Calculated properties

CuAu-ordered Ga0.5Al0.5N in P-4m2, No. 115 (-0.5% biaxial strain parallel to (110)) was studied in RPBE, where its calculated minimum direct band gap equals 2.714 eV. Cs6OCl4 in R-3c, No. 167 was studied in PBEsol, where its calculated E_gap equals 2.3 eV. Within PET-OMat-S (machine-learned potential), In4BSc3N8 in P3m1, No. 156 is found to have a lowest ω_opt(Γ) (< 0 if imaginary) of -311.0 cm⁻¹. Within SevenNet-0 (machine-learned potential), ordered Ge0.375Si0.625 in Amm2, No. 38 (-1% biaxial strain parallel to (100)) (remark: without LO-TO splitting) is found to have a highest-frequency Γ mode without LO–TO splitting of 386 cm⁻¹. Within PET-OMat-S (machine-learned potential), Ir3ZnN in Pm-3m is found to have a V/N of 14 A^3/atom. Within PBEsol, YInF6 in P4/mmm, No. 123 (+1.5% biaxial strain parallel to (110)) is found to have a V/N of 19 A^3/atom. Within PBEsol, ordered Cd0.75Zn0.25S in Pm, No. 6 (-1% biaxial strain parallel to (001)) is found to have a V/N of 23 A^3/atom. Within r²SCAN, MoNb5CN5 in P3m1, No. 156 (at 8 gigapascals) is found to have a V/N of 10 A^3/atom. HfWN2 in P-6, No. 174 was studied in PET-MAD-S 1.6 (machine-learned potential), where its Voigt–Reuss–Hill shear modulus equals 159.6 GPa, its VRH-averaged elastic modulus E equals 403.0 GPa, its elastic constant C11 equals 457.9 GPa, its elastic constant C12 equals 204.7 GPa, its elastic constant C13 equals 161.7 GPa and its elastic constant C33 equals 576.3 GPa. Within GW (G₀W₀@PBE), rhombohedral barium titanium oxide in R3m, No. 160 (+3% equibiaxial strain in (0001), other strain components zero) is found to have a calculated E_gap of 4.2 eV. Measurements on unstrained BaTiO3 (perovskite, P4mm) find a band gap of 3.3 eV (approximate). Within RPBE, Li2TaNbO6 in R3, No. 146 is found to have an enthalpy of formation of -2.6 eV atom⁻¹. LiTaO3 in Cmcm was studied in PBEsol, where its V/N equals 14 A^3/atom. In experiments on LiTaO3 (R3c), the volume is 10.57 Å³/atom (293 K, diffraction). disodium disulfide in Fm-3m, No. 225 (at 6 gigapascals) was studied in r²SCAN, where its D(E) averaged from about 0.2 eV below to about 0.2 eV above EF equals 1.540 states/eV per atom, its ⟨vF⟩ equals 2.397 10⁵ m/s and its enthalpy difference with respect to the P63/mmc structure equals 618.1 meV/atom. ordered Sn0.5Si0.5O2 in F-43m, No. 216 was studied in revPBE, where its calculated minimum direct band gap equals 2.974 eV. Within PBEsol, C in Fd-3m is found to have a Voigt–Reuss–Hill shear modulus of 525.1 GPa, a VRH-averaged elastic modulus E of 1135 GPa, an elastic constant C11 of 1066 GPa, an elastic constant C12 of 143.0 GPa and an elastic constant C44 of 572.2 GPa. Measurements on it find a shear modulus of 530.6 GPa (diamond, 300 K), a Young's modulus of 1141 GPa (diamond), a C11 of 1076 GPa (diamond, single crystal, 298 K, adiabatic), a C12 of 125 GPa (diamond, 300 K) and a C44 of 577.6 GPa (diamond, single crystal, 13C isotope (99.2%)). gallium mononitride (lattice fixed to that of AlN) was studied in GW (G₀W₀@PBE), where its calculated minimum direct band gap equals 3.929 eV. In experiments on unstrained GaN (hexagonal, P63mc), the band gap is 3.5 eV (0 K). Within PBE, CaGe in Cmcm, No. 63 is found to have a D(E) averaged from about 0.2 eV below to about 0.2 eV above EF of 0.432 states/eV per atom, a ⟨vF⟩ of 4.228 10⁵ m/s, a polarization-averaged intraband plasma energy of 3.130 eV and a mean ρ0 × λ over crystal directions of 26.69 10⁻¹⁶ Ω m². TiMo3S7Se in P3m1 was studied in PBE+D3(BJ), where its V/N equals 18 A^3/atom. Ir4SiPd in P-6m2, No. 187 was studied in PBEsol, where its D(E) averaged from about 0.2 eV below to about 0.2 eV above EF equals 0.861 states/eV per atom. Within PET-OMat-S (machine-learned potential), PtWSe4 in P3m1, No. 156 (remark: doubtful: it includes the strain energy of another functional's geometry) is found to have an enthalpy of formation of -0.3 eV atom⁻¹. Ba2SrTi3O9 in Amm2, No. 38 was studied in SevenNet-l3i5 (machine-learned potential), where its V/N equals 13 A^3/atom. LuV4Fe2Si6 in Immm was studied in PBE, where its enthalpy of formation equals -0.5 eV atom⁻¹. CaZn3S4 in Amm2, No. 38 was studied in MACE-MPA-0 (machine-learned potential), where its V/N equals 24 A^3/atom. Ta2Nb2ZrMoN6 in P-6, No. 174 was studied in PBEsol, where its D(E) averaged from about 0.4 eV below to about 0.4 eV above EF equals 0.137 states/eV per atom. InGaAlSb3 in Cm, No. 8 (initial space group Cm, form 2) was studied in LDA, where its V/N equals 30 A^3/atom. Within PBEsol, InAlO3 in R32, No. 155 (+1% biaxial strain parallel to (10-10)) is found to have a V/N of 11 A^3/atom. KYCd2Cl8 in Cm, No. 8 was studied in PBE (remark: doubtful: it includes the strain energy of another functional's geometry), where its enthalpy of formation equals -1.6 eV atom⁻¹. Within PBE, CsSc2P2 in I4/mmm, No. 139 (remark: doubtful: it includes the strain energy of another functional's geometry) is found to have an enthalpy of formation of -1.0 eV atom⁻¹. Within PBE, MnFe6Ni in P4/mmm, No. 123 is found to have an enthalpy of formation of 0.0 eV atom⁻¹. GaAlO3 in R32, No. 155 (-3.6% biaxial strain parallel to (11-20)) was studied in PBEsol, where its c-axis length equals 25.58 Å, its mass per unit volume equals 5.508 g cm⁻³, its mean nearest-neighbour distance equals 1.849 Å, its shortest center-to-vertex distance in the Ga coordination polyhedron equals 1.860 Å, its longest center-to-vertex distance in the Ga coordination polyhedron equals 2.085 Å and its strain along the (11-20) plane normal equals 2.603 %. KFeSe2 in C2/c, No. 15 (-1.5% biaxial strain parallel to (001)) was studied in LDA, where its directional harmonic mean hole mass ⟨1/mh*⟩⁻¹ equals 0.908 m₀ and its highest spin magnetic moment among all atomic sites equals 2.922 μB. In the lab, unstrained KFeSe2 (C2/c) shows an ordered moment of 3 μB (for Fe, moment perpendicular to chain). Within PBE, thortveitite-type cadmium diarsenate in C2/m, No. 12 (+0.75% biaxial strain parallel to (001)) is found to have a strain energy per atom of 0.383 meV/atom and an avg. in-plane stress (+ = tension) of 0.704 GPa.